Calculated properties

AlSb (aluminium antimonide) | DFT-PBE | lattice constant a: 6.218 Å [measured: a = 6.14 Å (zincblende, 298 K)]
TiSSe (P3m1), chlorine dopant on a selenium site (site 3 of 3), 1 of 12 replaced | PET-OMat-S (machine-learned potential) (remark: doubtful: it includes the strain energy of another functional's geometry) | substitution energy: -1.15 eV
cubic strontium titanium trioxide, rubidium dopant on a strontium site, 1 of 8 replaced | DFT-PBEsol | lattice constant a: 3.904 Å | mean distance from the doped site to its 12 nearest neighbours: 2.834 Å | change in volume per atom: 0.602 %
LiMgAs(100) (P4/nmm), 7.9 Å thin film | DFT-PBEsol | mean distance to the nearest neighbour: 2.521 Å | distance between the film's outermost nuclei: 6.315 Å | shortest distance between two atoms: 2.447 Å
ordered In0.75Ga0.25Sb(010) (Cm), 6.9 Å thin film | DFT-r2SCAN | electron affinity: 4.38 eV
TiS3 (P21/m), sheet, 1 layer | HSEsol | calculated smallest direct gap: 1.102 eV [measured: bulk TiS3 (P21/m): optical gap = 1.0 eV (rounded literature value)]
Co2ZrSi2(100) (I4/mmm), 3.7 Å thin film | DFT-PBE | work function: 4.33 eV
A15 trivanadium silicide (Pm-3n), manganese dopant on a vanadium site, 1 of 24 replaced | DFT-PBEsol | substitution energy: -0.46 eV
Pb5SSe2Te2 (R3m), (010) surface, 8.8 Å film | DFT (LDA) | ionization potential: 4.99 eV
Ti2Pt2GeSi (R3m), neutral germanium monovacancy, 24-site supercell | DFT-r2SCAN | mean outward shift of the defect site's first shell of neighbours: 0.036 Å | largest shift of a host atom: 0.066 Å
cooperite (platinous sulfide), (101) surface, 12.1 Å thin film | DFT-r2SCAN | mean distance to the nearest neighbour: 2.284 Å | distance between the film's outermost nuclei: 10.45 Å | shortest distance between two atoms: 2.227 Å
Zn2SSe (R3m), (11-20) surface, 5.8 Å film | DFT-PBEsol | ionization potential: 5.82 eV
perovskite potassium trifluoromagnesate, neutral oxygen interstitial, 40-atom simulation cell, with respect to the elemental phases | SevenNet-0+D3(BJ) (machine-learned potential) | defect formation energy: 3.20 eV
ordered InP0.5As0.5(11-20) (R3m), 6.4 Å thin film | DFT-HSE06 | ionization potential: 5.44 eV
HfZrSi2 (Pmc21), (010) surface, 10.6 Å film | DFT-PBE | surface energy: 2.26 J/m²
YRh2Si2(100) (I4/mmm), 4.0 Å thin film | DFT (LDA) (remark: doubtful) | density of states within about 0.2 eV of the Fermi level: 0.729 states/eV per atom
ordered Ba0.5Sr0.5O (P4/mmm) | PW91 | mean electron mass: 0.52 electron masses
Hg4Zn2Se2STe3 (Pm) | Stillinger-Weber (force field) | shear modulus (Hill average): 18.01 GPa | Young's modulus (Hill average): 48.49 GPa | highest zone-centre vibration of the computed cell: 395.3 cm⁻¹ | energy of mixing from Hg4Zn2Se3Te3 and Hg4Zn2S3Te3 in the Pm structure: 0.424 meV/atom
MoW2O9 (P-3m1) | RPBE | volume: 14.2 Å³ per atom
ZrTiGe2O8 (Immm) | DFT (LDA) | energy of formation: -2.72 eV per atom
TiNiCd (P-62m), gold dopant on a nickel site (next to 3 Cd, 2 Ni and 6 Ti), dopant: Au, 16.7% | DFT-r2SCAN | density of states within about 0.4 eV of the Fermi level: 0.871 states/eV per atom
L12 La3In, neutral lanthanum monovacancy, In-rich case, periodic cell with 32 atoms | DFT-PBEsol (remark: doubtful) | defect formation energy: 0.95 eV
h-gallium monotelluride, sheet, thickness of 4 layers | PBE+D3(BJ) | cleavage energy: 0.31 J/m²
GeSi7 (Amm2), As substituting for Ge, 1 in 4 | DFT-PBEsol (remark: doubtful) | substitution energy: 0.24 eV